Formula; Symmetry; Case; Theory; Remark; Result; lab value
Si2N2O; Cmc21; +1.2% biaxial strain in the (001) plane; PBEsol; -; calculated band gap 4.77 eV; -
NiB; Pm3̄m; -; PBEsol; -; "Poisson's ratio (Hill average) 0.375; longitudinal speed of sound in a polycrystal 7.459 km/s; transverse speed of sound in a polycrystal 3.332 km/s; elastic Debye temperature 565.9 K"; -
Ba₂ZrTiO₆; P4mm; +3% (001) biaxial strain, out-of-plane dimension fixed; PBEsol; -; "mean distance to the nearest neighbour 2.164 Å; shortest distance from Zr to its first shell of neighbours 2.068 Å; longest distance from Zr to its first shell of neighbours 2.151 Å"; -
SiGe; C2/c; at 2 GPa; r²SCAN; -; "longest distance from Si to its first shell of neighbours 2.383 Å; change in volume -2.222 %"; -
Zr₅AlSiC₃; R3m; -; SevenNet-l3i5 (machine-learned potential); -; volume 16.2 Å³/atom; -
AgFe2Al3O8; R3m; -; r²SCAN; -; largest spin moment on one atom 4.040 μB; -
Mg6ZnO7; C2/m; -1% biaxial strain in the (100) plane; PBEsol; -; "lattice constant a 9.935 Å; lattice constant b 2.955 Å; lattice constant c 8.858 Å; density 4.147 g/cm³; mean distance to the nearest neighbour 2.085 Å; shortest distance from Zn to its first shell of neighbours 2.111 Å"; -
Mo₆AlGe; Pm3̄; -; SCAN; -; density of states within about 0.2 eV of the Fermi level 0.510 states/eV per atom; -
Ga₆Al₂TeSe₇; P3m1; +1% (101̄0) biaxial strain; SevenNet-l3i5+D3(BJ) (machine-learned potential); -; volume 25.7 Å³/atom; -
CdZnSiO₄; Imma; -; LDA; -; volume 10.6 Å³/atom; -
TaSe₂; -; atomically thin sheet, uniaxial Δa/a0 = +1.5% at fixed transverse dimensions, with a the shortest lattice vector; MACE-MPA-0 (machine-learned potential); without LO-TO splitting; highest zone-center phonon 245 cm-1; -
SiC; P6₃mc; -1% (0001) biaxial strain; GFN1-xTB (tight binding); -; electron effective mass 0.56 m_e; unstrained SiC (α, P63mc): electron mass 0.6 m_e (averaged effective mass)
inverse spinel Mg2SnO4; Imma; -; LDA; doubtful; hole mass (harmonic mean over directions) 2.462 m_e; -
beta-tridymite SiO₂; -; -; Vashishta (force field); -; volume 17.1 Å³/atom; volume 15.23 Å³/atom (diffraction)
hexagonal Na₃Sb; -; +1.6% (0001) biaxial strain; PBE; -; lowest optical phonon at the zone centre (negative if imaginary) 43.32 cm⁻¹; -
Zr₃NbTi₄Si₈; Pmm2; +1.6% (001) biaxial strain, out-of-plane dimension fixed; PBE; -; "mean distance to the nearest neighbour 2.687 Å; shortest distance from Zr to its first shell of neighbours 2.761 Å; longest distance from Zr to its first shell of neighbours 3.130 Å"; -
YMnS₃; P6₃/mmc; -; PBEsol; doubtful; "density of states within about 0.2 eV of the Fermi level 0.170 states/eV per atom; spin polarisation near the Fermi level 62.48 %"; -
Pb₃Si; P4̄m2; -; PET-OMAD-S (machine-learned potential); -; volume 35.3 Å³/atom; -
ordered Sc₀.₈In₀.₂N; R3̄m; -1% (0001) biaxial strain; LDA; -; volume 11.0 Å³/atom; -
ordered Ga₀.₂₅Al₀.₇₅P; Cm; -; r²SCAN; -; volume 20.4 Å³/atom; -
InCu3O2; R-3m; -; PBE; -; formation energy -0.46 eV/atom; -
MgZn₅O₆; C222; +3% [001] uniaxial strain; PBEsol; -; electron effective mass 0.17 m_e; -
MgCdZn₆O₈; Cm; +1% (001) biaxial strain, out-of-plane dimension fixed; MACE-MPA-0 (machine-learned potential); -; "energy relative to the unstrained cell 2.015 meV/atom; mean in-plane stress, positive in tension 2.451 GPa"; -
MnIn2TiO6; P-6m2; -2% uniaxial strain along [11-20]; revPBE; -; largest spin moment on one atom 3.440 μB; -
Ti₃VO₈; P4̄m2; -; PET-OMat-S (machine-learned potential); -; elastic constant C44 39.62 GPa; -
dyscrasite (Ag₃Sb); Pmm2; +0.5% (001) biaxial strain; PBE; -; density of states within about 0.2 eV of the Fermi level 0.276 states/eV per atom; -
HfSnTiN₃; P3m1; -; PBE; -; volume 13.6 Å³/atom; -
Ga3NAs2; P3m1; +1% uniaxial strain along [0001]; PBE; -; mean transverse strain -0.218 %; -
TiNbN₂; R3̄m; -; PBE; -; "density 6.876 g/cm³; mean distance to the nearest neighbour 2.147 Å"; -
ordered Sn₀.₂₅Si₀.₇₅C; P4̄3m; -; PBEsol; -; electron effective mass 0.60 m_e; -
Y2SbTe2S; P-3m1; -; PBE; -; volume 27.7 Å³/atom; -
Fe₃TeO₆; R3; -; LDA; -; magnetic moment 0.41 μB/atom; -